1. ScIn2GaO6 (R3, no. 146): GW (G0W0@PBE) computed minimum direct band gap 4.032 eV
2. MgSiN2 (P3m1, no. 156): GW (G0W0@PBE) computed minimum direct band gap 2.808 eV; vs observed: MgSiN2 (Pna21): smallest direct gap = 6.35 eV (film, optical transmittance)